DFT results

We ran PET-OMAD-S (machine-learned potential) on RhKO2 in P63/mmc, hexagonal and found that its bulk modulus is 127 GPa.
We ran HSE06 hybrid DFT on TiRh2In in P4/mmm and found that its heat of formation is -0.88 eV per atom.
When AlAg8 in I4/mmm, tetragonal is calculated with EAM (force field) (remark: without LO-TO splitting), the highest-frequency Γ mode without LO–TO splitting is 215 cm⁻¹.
When delafossite AgAlO2 in R-3m (at 1.5 GPa) is calculated with r2SCAN meta-GGA, the calculated E_g^dir is 3.346 eV.
When InSc2N3 in Immm, orthorhombic (+2% uniaxial strain parallel to [100]) is calculated with GGA-PBEsol, the total energy per atom referenced to zero strain is 4.788 meV/atom and the tension-positive uniaxial stress is 6.692 GPa.
When Ni6Rh3ScY2 in C2/m, monoclinic is calculated with optB86b-vdW (remark: doubtful: it includes the strain energy of another functional's geometry), the mixing energy relative to ScRhNi2 and YRhNi2 in the P4/mmm structure is 6.173 meV/atom.
When GaNb2Ti in P4/mmm, tetragonal is calculated with r2SCAN meta-GGA, the lattice constant a is 3.888 Å, the c-axis length is 4.438 Å, the theoretical density is 7.510 g/cc and the mean nearest-neighbor separation is 2.749 Å.
We ran GGA-PBEsol on PbPt2Zr2Si in R3m, rhombohedral and found that its θ_D from elastic constants is 291.6 K.
When Co2ZrP2 in P-3m1, trigonal (+3% strain along the [11-20] axis, no transverse cell relaxation) is calculated with r2SCAN meta-GGA, the frequency of the lowest Γ-point optical mode (negative values denote imaginary frequencies) is 152.8 cm⁻¹.
When Ga2S2Te in I41md, tetragonal (+3% strain along the [100] axis, no transverse cell relaxation) is calculated with PET-OMAD-S (machine-learned potential), the total energy per atom referenced to zero strain is 4.594 meV/atom and the tension-positive uniaxial stress is 1.859 GPa.
When Pb3CdSeTe3 in R3m, rhombohedral is calculated with SevenNet-l3i5 (machine-learned potential), the Voigt–Reuss–Hill shear modulus is 16.11 GPa, the E_VRH is 42.77 GPa, the elastic stiffness constant C11 is 61.29 GPa, the elastic stiffness constant C12 is 31.67 GPa, the elastic stiffness constant C13 is 31.75 GPa and the elastic stiffness constant C33 is 58.00 GPa.
In the lab, InAgO2 (R-3m) shows a volume of 14.63 Å³/atom (diffraction). When 3R-InAgO2 is calculated with WC, the volume is 14.9 Å³/atom.
We ran HSE06 hybrid DFT on MgYIr2Ga2 in P-3m1 (-2% biaxial strain in the (0001) plane) (remark: without LO-TO splitting) and found that its highest-frequency Γ mode without LO–TO splitting is 337 cm⁻¹.
When MgCdZn2Se3S in Cm is calculated with CAM-B3LYP, the calculated bandgap is 5.05 eV.
When AuMoNb2 in Fm-3m, cubic is calculated with DFT-LDA, the DOS near E_F (about ±0.2 eV) is 0.978 states/eV per atom, the ⟨v_F⟩ is 3.389 10⁵ m/s, the elastic stiffness constant C11 is 209.8 GPa, the elastic stiffness constant C12 is 235.1 GPa and the elastic stiffness constant C44 is 72.57 GPa.
We ran HSE06 hybrid DFT on Si2GeSn in P3m1, trigonal and found that its calculated bandgap is 0.37 eV.
When Zn5S3TeSe in P1, triclinic is calculated with r2SCAN meta-GGA, the heat of formation is -0.85 eV per atom.
We ran GGA-PBEsol on Sn2YLa in Amm2, orthorhombic and found that its frequency of the lowest Γ-point optical mode (negative values denote imaginary frequencies) is 73.78 cm⁻¹, its electron-phonon coupling parameter is 0.313 and its mean free path l_e of conduction electrons at 300 K is 5.823 nm.
When Sn3Ge5 in P-4m2, tetragonal (+1.5% isotropic strain within the (110) plane) is calculated with HSE06 hybrid DFT, the volume is 27.8 Å³/atom.
We ran DFT-LDA on MgLaAuGe2 in I-4m2 and found that its volume is 20.0 Å³/atom.
When SnSi3 in R3m, rhombohedral (+0.8% isotropic strain within the (0001) plane) is calculated with SevenNet-l3i5 (machine-learned potential), the total energy per atom referenced to zero strain is 1.170 meV/atom and the mean biaxial stress (tension positive) is 0.977 GPa.
When Mo3GeSi2 in P4/mmm is calculated with TM (remark: doubtful: it includes the strain energy of another functional's geometry), the heat of formation is -0.17 eV per atom.
We ran HSE06 hybrid DFT on Mg2SiS4 in Fd-3m and found that its calculated bandgap is 2.23 eV.
When CuNiZr4 in P4/mmm, tetragonal is calculated with LAK, the DOS near E_F (about ±0.2 eV) is 0.625 states/eV per atom.
We ran HSE06 hybrid DFT on B2 CdO (remark: doubtful: it includes the strain energy of another functional's geometry) and found that its energy relative to zinc blende is 421.2 meV/atom.
We ran revM06 on InCuSiS4 in I-4, tetragonal (ε_biax = +1% in the (001) plane, all other strains zero) and found that its calculated E_g^dir is 4.491 eV.
We ran HSEsol on Zn2FeZr3 in P4/mmm, tetragonal (remark: doubtful: the run may have ended in a false, metastable or unconverged electronic or spin state) and found that its net magnetization is 0.07 Bohr magnetons per atom.
We ran N12-SX on InNaRb2Br4 in P2/m, monoclinic and found that its calculated E_g^dir is 3.872 eV.
When Sn3Ge2Si3 in P3m1, trigonal (at a pressure of 0.5 GPa) is calculated with GGA-PBEsol, the DOS near E_F (about ±0.2 eV) is 0.187 states/eV per atom.
We ran PET-OMat-S (machine-learned potential) on BTaO4 in F-43m, cubic and found that its frequency of the lowest Γ-point optical mode (negative values denote imaginary frequencies) is 43.67 cm⁻¹.
We ran PET-OMat-S (machine-learned potential) on ZrWIr6 in P4/mmm and found that its elastic stiffness constant C44 is 240.5 GPa, its VRH Poisson's ratio is 0.234, its polycrystalline longitudinal elastic wave velocity v_l is 5.327 km/s, its polycrystalline transverse sound velocity is 3.140 km/s and its θ_D from elastic constants is 417.8 K.
We ran r2SCAN+rVV10 on PtPdTi in P63/mmc, hexagonal (remark: doubtful: it includes the strain energy of another functional's geometry) and found that its heat of formation is -0.82 eV per atom.